Within MACE-MPA-0 (machine-learned potential), Ag2ZnPbTe4 [I-42m] (at 1 GPa) is found to have a volume of 33.0 Å3/atom.
Within PET-MAD-S 1.6 (machine-learned potential), Rb2CaCl2I2 [I4/mmm] (-1% biaxial strain in the (001) plane) is found to have a volume of 37.8 Å3/atom.
Within PET-OMAD-S (machine-learned potential), CsKS [P4/nmm] (remark: without LO-TO splitting) is found to have a highest Γ-point phonon frequency of 183 cm-1.
Within r²SCAN, wulfenite (PbMoO4) is found to have an average lattice thermal conductivity at 300 K of 1.306 W/(m K), a κ_L perpendicular to c at 300 K of 1.381 W/(m K), a lattice thermal conductivity parallel to c (300 K) of 1.156 W/(m K) and a direction-averaged lattice contribution to the thermal conductivity at 300 K with every element isotopically pure of 1.310 W/(m K). Experimentally, PbMoO4 (I41/a) has a thermal conductivity of 1.5 W/(m K) (scheelite, single crystal, 298 K), a thermal conductivity of 1.5 W/(m K) (same along a and c) and a thermal conductivity of 1.5 W/(m K) (along c).
Within r2SCAN+rVV10, Ni2SiO4 [Fd-3m] (+1.6% biaxial strain in the (110) plane, other dimensions held) is found to have a net magnetic moment μ of 0.57 μB per atom.
Within SevenNet-0 (machine-learned potential), RuNiCu [I4mm] is found to have a bulk elastic modulus of 180 GPa.
Sc3GaO [Pmmm] was studied in rev-vdW-DF2, where its electronic density of states near the Fermi level (within about 0.2 eV) equals 0.558 states/eV per atom.
Within r²SCAN, SrRuGa [P4/nmm] is found to have an electron-phonon resistivity at 300 K of 49.4 μΩ·cm.
Within HSEsol, Y2Co4AlGa3 [Amm2] is found to have a volume of 15.5 Å3/atom.
Within r²SCAN, Cs2TlInTe2 [Pm] (2 + 2 superlattice) is found to have a mean bond length at the Tl site for 3-fold coordination of 3.199 Å and a mean bond length at the In site for 3-fold coordination of 3.118 Å.
Within GGA-PBEsol, zinc-blende GaN [F-43m] is found to have a volume of 11.4 Å3/atom. In experiments on GaN (P63mc), the volume is 11.52 Å³/atom (diffraction).
Ca2H3Br [P-3m1] was studied in HSE, where its E_form equals -1.02 eV per atom.
Within GW (G0W0 from r2SCAN), NaAgCdSiO4 [I-4] is found to have a computed direct band gap of 3.215 eV.
Zr4PN3 [Pm-3m] was studied in LDA, where its E_form equals -1.68 eV per atom.
Within GGA-PBEsol, CaCu2In [P4/mmm] is found to have a Debye temperature derived from elastic moduli of 262.0 K.
Within HSE, Hf6Nb2MoIn3 [Cmmm] is found to have an E_form of -0.20 eV per atom.
Within GGA-PBEsol, CuNb2Sb3 [P-4m2] is found to have a softest optical mode frequency at q = 0 (negative if unstable) of 91.67 cm-1.
2H-CuAlO2 [P6_3/mmc] (-3.6% biaxial strain in the (11-20) plane) was studied in r²SCAN, where its static dielectric constant κ equals 8.9. As measured, unstrained CuAlO2 (R-3m) has a static permittivity of 9.3 (single crystal, in the basal plane, infrared reflectance and fringe fit).
Within rVV10, ZrTi2SSe5 [P3m1] is found to have an E_form of -1.21 eV per atom.
CaIn2PbCl6 [R3] was studied in GGA-PBEsol, where its harmonic average of the effective mass of holes over crystal directions equals 2.690 mₑ, its isotropic shear modulus μ (Hill approximation) equals 5.83 GPa, its VRH Young's modulus equals 16.01 GPa, its elastic stiffness coefficient c11 equals 35.31 GPa and its elastic stiffness coefficient c12 equals 25.13 GPa.
Hg2Zn4Se3Te3 [P3m1] was studied in r²SCAN, where its volume equals 27.8 Å3/atom.
Ca4PbTe5 [I4/mmm] was studied in HSE, where its volume equals 33.0 Å3/atom.
Within vdW-DF-cx, BaLaZr2O6 [P4/mmm] is found to have an electronic density of states near the Fermi level (within about 0.2 eV) of 0.336 states/eV per atom.
Within mBJ, Zn2GeSiN4 [I-4] is found to have an electron band mass of 0.30 mₑ.
Nb4Ni4SiGe3 [I4mm] was studied in GGA-PBEsol, where its electronic density of states near the Fermi level (within about 0.4 eV) equals 0.716 states/eV per atom, its isotropic shear modulus μ (Hill approximation) equals 90.07 GPa, its VRH Young's modulus equals 236.1 GPa, its highest zone-center phonon frequency of the computed cell equals 400.5 cm-1, its ΔE_mix vs. P4/nmm NbNiSi and P4/nmm NbNiGe equals 1.109 meV atom⁻¹ and its Poisson's ratio (Hill) equals 0.311.
PdNi4 [I4/m] was studied in PBEsol+DMFT, where its largest paramagnetic-state d-shell local moment at long times equals 0.412 μB, its highest instantaneous on-site magnetic moment of the d electrons equals 1.043 μB and its ratio of the quasiparticle effective mass to the band mass equals 2.559.
Within GGA-PBEsol, ε-Ti2N [P4_2/mnm] is found to have an electron-phonon resistivity at 300 K of 20.9 μΩ·cm.
Within LDA, ordered Si0.375Ge0.625 [P-43m] is found to have a volume of 21.3 Å3/atom.
SrCaMgPSb [Cmc2_1] was studied in PET-MAD-S 1.6 (machine-learned potential), where its isotropic shear modulus μ (Hill approximation) equals 27.12 GPa, its VRH Young's modulus equals 66.72 GPa, its Poisson's ratio (Hill) equals 0.230, its speed of sound (longitudinal, polycrystalline) equals 4.666 km s⁻¹, its polycrystalline shear wave velocity equals 2.763 km s⁻¹ and its Debye temperature derived from elastic moduli equals 298.3 K.
ordered Hf0.5Zr0.5S2 [P2/m] (-0.8% biaxial strain in the (001) plane) was studied in r2SCAN+D3(BJ), where its volume equals 22.1 Å3/atom.
BaPdCdGa [R3m] was studied in GGA-PBEsol, where its electronic density of states near the Fermi level (within about 0.2 eV) equals 0.605 states/eV per atom and its mean carrier speed at the Fermi energy equals 4.792 10⁵ m/s.
Within HSE, Au2In [I4/mmm] is found to have a computed energy gap of 0.00 eV.